DFT (PBE) run on VNiF [R3m, rhombohedral] finished: compression modulus = 82 GPa
DFT (PBEsol) run on beta-tin-type InSb, neutral Sb_In, 32 atoms/cell finished: mean outward NN displacement Δr around the defect = 0.014 Å, displacement d_max of the most displaced host atom = 0.042 Å
DFT (PBE) run on Cs2CdF4(001) slab [I4/mmm, tetragonal], 22.3 Å thin film finished: conduction band minimum below the vacuum level = 1.52 eV
r²SCANh run on cubic CeO2, N_O, x_N = 25% finished: calculated largest energy gap near the Fermi level = 0.560 eV, calculated gap between the highest occupied and lowest unoccupied levels = 0.163 eV, total magnetic moment per cell = 1 Bohr magnetons, largest local magnetic moment (spin contribution) = 0.580 Bohr magnetons; vs experiment: undoped CeO2 (fluorite, Fm-3m): band gap = 3.2 eV (single crystal, UV-visible absorption)
DFT (PBEsol) run on BaSrRhO4 [I4mm] finished: DOS within ~0.4 eV of E_F = 0.522 states/eV per atom, spin polarisation in the vicinity of the Fermi level = -11.47 %, largest local magnetic moment (spin contribution) = 0.252 Bohr magnetons
DFT (PBE) run on Ti2N2S [Cmc21, orthorhombic] finished: mass density = 2.792 g/cm³, mean NN distance = 1.985 Å, lattice parameter a = 11.48 Å, b-axis lattice constant = 5.996 Å, unit cell dimension c = 5.386 Å, mean interatomic distance between sulfur and its 2 nearest neighbouring atoms = 2.293 Å
DFT (PBE) run on PdNi(11-20) slab [R-3m, rhombohedral], 8.1 Å thin film finished: electron work function = 4.65 eV
DFT (r2SCAN) run on Hg2ZnTe3 [P1, triclinic], neutral V_Zn (site 1 of 2), 24 atoms/cell finished: mean outward NN displacement Δr around the defect = -0.139 Å, displacement d_max of the most displaced host atom = 0.250 Å
DFT (PBEsol) run on NaLiSi4N6 [Cm, monoclinic] finished: average volume per atom = 10.2 Å3/atom
DFT (PBE) run on Ga2AlNAs2 [Imm2, orthorhombic], Ge_As (next to 4 Ga), on 1 of 10 sublattice sites finished: lattice parameter a = 3.662 Å, b-axis lattice constant = 3.866 Å, unit cell dimension c = 15.89 Å, mean dopant-site bond length (CN = 4) = 2.413 Å, atomic volume change ΔΩ/Ω_0 = 0.209 %
WC run on HfZrO4 [P21], (001) surface, 10.4 Å film finished: valence band maximum below the vacuum level = 4.31 eV
DFT (PBE) run on BiSbSTe2, 2D form finished: lattice parameter a = 4.232 Å, b-axis lattice constant = 7.344 Å, thickness between the outermost atoms = 7.026 Å
HSE06@PBE run on GeSiO4(010) slab [P21/c, monoclinic], 8.7 Å thin film finished: calculated minimum vertical band gap = 4.612 eV
PBE+D3(BJ) run on Hg3S2Te(11-20) slab [P3m1, trigonal], 4.4 Å thin film finished: valence band maximum below the vacuum level = 5.33 eV
HSE06@PBE run on YTaBr8 [P2] finished: calculated electronic band gap = 2.74 eV
DFT (r2SCAN) run on 21R-SiC, B_C (site 1 of 7), x_B = 14.3% (remark: doubtful) finished: total magnetic moment per cell = 0.180 Bohr magnetons, largest local magnetic moment (spin contribution) = 0.076 Bohr magnetons